| Crystal | Space group | System | Theory | Remark | top zone-centre optical mode [cm^-1] | measured |
|---|---|---|---|---|---|---|
| CuF3 | #167 | +2.4% biaxial strain in the (10-10) plane, other dimensions held | r²SCAN | without LO-TO splitting | 573 | - |
| Al6CuRh | #65 | - | PET-OMAD-S (machine-learned potential) | without LO-TO splitting | 373 | - |
| SrHOBr | #186 | - | SevenNet-l3i5 (machine-learned potential) | without LO-TO splitting | 3662 | - |
| Al4GaInN3P3 | #8 | +3% uniaxial strain along [100], other dimensions held | r²SCAN | without LO-TO splitting | 679 | - |
| Hf2ZnGa3 | R-3m | - | GGA-PBEsol | without LO-TO splitting | 311 | - |
| Zn2AuCaSi | #107 | -3.6% uniaxial strain along [100] | HISS | without LO-TO splitting | 339 | - |
| ordered Mg0.375Hg0.625S0.75Se0.25 | #156 | - | GGA-PBEsol | without LO-TO splitting | 372 | - |
| AlGa4InSb6 | #156 | - | SOGGA | without LO-TO splitting | 322 | - |
| GaBa2O3Cl | #129 | - | r²SCAN | without LO-TO splitting | 604 | - |
| Sc3NiCu2 | Cmmm | - | PET-OMat-S (machine-learned potential) | without LO-TO splitting | 228 | - |
| CdCa2O3 | #164 | - | PET-OMAD-S (machine-learned potential) | without LO-TO splitting | 482 | - |
| Hf3TiIr4 | Imm2 | -0.5% biaxial strain in the (100) plane | r²SCAN | without LO-TO splitting | 241 | - |
| VClBr3 | #31 | at 1 GPa | r2SCAN+D3(BJ) | without LO-TO splitting | 472 | - |
| Pd5ScAs | #123 | - | SevenNet-l3i5 (machine-learned potential) | without LO-TO splitting | 231 | - |
| Zr3In2Ga | P4/mmm | - | GGA-PBEsol | without LO-TO splitting | 217 | - |
| ordered Sr0.5Ca0.5Cd | #225 | - | HSE | without LO-TO splitting | 147 | - |
| InAgSb | #46 | - | PET-OMAD-S (machine-learned potential) | without LO-TO splitting | 166 | - |
| L12 TiAl3 | Pm-3m | +1% biaxial strain in the (001) plane, other dimensions held | HSE | without LO-TO splitting | 344 | - |
| CaZn7S5Se3 | P3m1 | - | PET-OMat-S+D3(BJ) (machine-learned potential) | without LO-TO splitting | 344 | - |
| ordered Sr0.5Ba0.5F2 | #166 | - | GGA-PBEsol | without LO-TO splitting | 304 | - |
| β-GaSe | - | - | rVV10 | without LO-TO splitting | 288 | highest zone-centre phonon = 306.4 cm⁻¹ (hexagonal layered (beta), single crystal, Raman scattering) |
| HfSr2S4 | #55 | - | PET-OMat-S (machine-learned potential) | without LO-TO splitting | 324 | - |
| Pb4GeTe5 | #139 | - | GFN1-xTB (tight binding) | without LO-TO splitting | 170 | - |
| ordered ZrSe1.5Te0.5 | #187 | - | r2SCAN+rVV10 | without LO-TO splitting | 256 | - |
| Ca4H6BrCl | #12 | +1.5% biaxial strain in the (010) plane, other dimensions held | r²SCAN | without LO-TO splitting | 1134 | - |
| ZrGeSb | #129 | +2% uniaxial strain along [001] | GGA-PBEsol | without LO-TO splitting | 212 | - |
| BaZrO3 | R-3 | - | r²SCAN | without LO-TO splitting | 649 | BaZrO3 (cubic perovskite, Pm-3m): highest zone-centre phonon = 516 cm⁻¹ (single crystal, infrared reflectivity with Kramers-Kronig analysis) |
| NaRa2O6Br | Fm-3m | - | HSE | without LO-TO splitting | 669 | - |
| AuNaLi2O | #123 | - | PBEsol+D3 | without LO-TO splitting | 520 | - |
| AuZrGe2 | #129 | - | HSE | without LO-TO splitting | 218 | - |
| ordered In0.75Al0.25P0.25As0.75 | #25 | at 4 GPa | GGA-PBEsol | without LO-TO splitting | 417 | - |
| Ba2As | #139 | +3% biaxial strain in the (100) plane | HSE | without LO-TO splitting | 123 | - |